1. NbTaAg2O6 [R3, #146]: PET-OMat-S+D3(BJ) (machine-learned potential) average volume per atom 12.3 Å³/atom
2. SnSi5 [Imm2, #44], -1% (001) biaxial strain: HSE06@PBE calculated E_gap 0.76 eV
3. ZrSnS4 [P-3m1], on the lattice of VSnS4: r2SCAN calculated direct gap Eg,dir 1.359 eV
4. VHfSe4, free-standing 2D crystal, uniaxial ε = -0.5% along the shortest lattice translation: PBEsol density of states within about 0.2 eV of the Fermi energy 0.451 states/eV per atom, spin polarisation of the electronic states near the Fermi level 70.70 %, maximum atom-resolved spin moment 1.127 μ_B, energy relative to the unstrained structure 0.224 meV per atom, uniaxial stress (tension positive) -0.341 N/m
5. VTi2Zr2N5 [R3m, #160]: PET-OMat-S (machine-learned potential) (remark: without LO-TO splitting) ω_max(Γ) 561 cm-1
6. BiSbTe3, free-standing 2D crystal: HSE06 calculated direct gap Eg,dir 1.420 eV
7. W2Li2O7 [P-1, #2], -1% (001) biaxial strain: PBEsol electron effective mass 3.32 m_e
8. RuCoNiSi6 [P3m1]: PBEsol unit-cell parameter a 3.804 Å, c-axis length 9.599 Å, density 5.345 g cm⁻³, mean nearest-neighbor separation 2.312 Å
9. β-GaSe [P63/mmc], +0.8% biaxial strain in the (0001) plane: PET-MAD-S 1.6+D3(BJ) (machine-learned potential) average volume per atom 24.7 Å³/atom [experimental value: unstrained GaSe (P63/mmc): volume = 24.24 Å³/atom (diffraction)]
10. PtPdTe4 [P21/c]: rev-vdW-DF2 density 9.157 g cm⁻³, mean nearest-neighbor separation 2.732 Å, unit-cell parameter a 6.654 Å, length of lattice vector b 6.631 Å, c-axis length 6.674 Å, angle β between the conventional lattice vectors a and c 90.87 °
11. Ga4In4SSe7 [P3m1, #156], under biaxial strain of +1.5% in the (0001) plane, other dimensions fixed: r2SCAN+D3(BJ) calculated E_gap 0.73 eV
12. α-CsCl, +1% (001) biaxial strain: PBE0 calculated E_gap 6.97 eV [experimental value: unstrained CsCl (Pm-3m): band gap = 8.3 eV]
13. alpha-GeSe, -1% (100) biaxial strain: LDA energy relative to the unstrained structure 1.768 meV per atom, mean in-plane stress σ∥ (positive = tensile) -1.137 GPa
14. L12 MgAg3 [Pm-3m]: LDA E_form -0.19 eV atom⁻¹
15. cubic ZrSrO3 [Pm-3m, #221], under biaxial strain of +3% in the (111) plane, other dimensions fixed: MACE-MPA-0 (machine-learned potential) energy relative to the unstrained structure 27.72 meV per atom, mean in-plane stress σ∥ (positive = tensile) 9.346 GPa
16. CoFeMn2 [Pmm2, #25]: PBEsol (remark: doubtful) density of states within about 0.2 eV of the Fermi energy 1.103 states/eV per atom, average Fermi velocity 2.838 10⁵ m/s
17. Al5Ga5C6P2 [P3m1, #156]: MACE-MPA-0 (machine-learned potential) bulk modulus B 128 GPa
18. GaTaO4 [P3121]: WC (remark: doubtful: it includes the strain energy of another functional's geometry) E_form -2.33 eV atom⁻¹
19. GaScMgO4 [R3m, #160]: PBEsol hole effective mass (harmonic mean over directions) 1.440 m_e
20. Mn5FeSn2 [Amm2], at 15 GPa: rVV10 (remark: doubtful) density of states within about 0.2 eV of the Fermi energy 0.689 states/eV per atom, spin polarisation of the electronic states near the Fermi level 29.75 %
21. Hf2YKO6 [P4/mmm, #123]: MS2 calculated E_gap 3.35 eV
22. Au [Fm-3m]: r2SCAN+rVV10 average volume per atom 17.4 Å³/atom [experimental value: volume = 16.88 Å³/atom (293 K, diffraction)]
23. ZrVS2Se2, free-standing 2D crystal: LDA magnetic moment 0.16 μB/atom
24. CuCoLa2Sb4 [P-4m2, #115], under biaxial strain of +1.5% in the (001) plane, other dimensions fixed: PBEsol (remark: doubtful) magnetic moment 0.08 μB/atom
25. Nb4CN3 [P-6m2, #187]: MACE-MPA-0 (machine-learned potential) energy relative to the ordered Fmm2 structure -16.49 meV per atom
26. V2O5 [P-1, #2], +2% (100) biaxial strain: HSE06 calculated E_gap 2.99 eV [experimental value: unstrained V2O5 (orthorhombic, Pmmn): band gap = 2.24 eV (semiconducting state, below transition temperature)]
27. In2Fe2Ba4O9 [Fmmm, #69]: r2SCAN maximum atom-resolved spin moment 3.470 μ_B
28. Sc6InN7 [R-3m], -2% uniaxial strain along [11-20]: PBEsol c-axis length 54.57 Å, density 5.086 g cm⁻³, mean nearest-neighbor separation 2.224 Å, shortest N–neighbor distance in the first coordination shell 2.205 Å, d_max from N to its first coordination shell 2.314 Å, mean transverse strain ε_trans 0.417 %
29. PbZnCu2S4 [I-4, #82]: WC (remark: doubtful) density of states within about 0.2 eV of the Fermi energy 0.264 states/eV per atom
30. Cd5STe4 [R3m]: LAK electron effective mass 0.13 m_e
31. HgZnPI [Pmm2]: HSE06@PBE calculated direct gap Eg,dir 2.090 eV
32. SnGeC14 [P-4m2, #115]: LDA average volume per atom 7.3 Å³/atom